Computed values

GFN1-xTB (tight binding) run on CaF2-type nickel disilicide, uniaxial strain ε = -3% along [001] (remark: without LO-TO splitting) finished: ω_max(Γ) = 238 cm-1
PBEsol run on GeSn2N4 in #11 (remark: without LO-TO splitting) finished: ω_max(Γ) = 832 cm-1
PET-MAD-S 1.6 (machine-learned potential) run on ordered Sn0.2Ge0.6Si0.2 in #160 (remark: without LO-TO splitting) finished: ω_max(Γ) = 388 cm-1
r2SCAN run on γ-germanium(IV) nitride (remark: without LO-TO splitting) finished: ω_max(Γ) = 853 cm-1; vs measured: highest zone-centre phonon = 854 cm⁻¹ (polycrystal, Raman)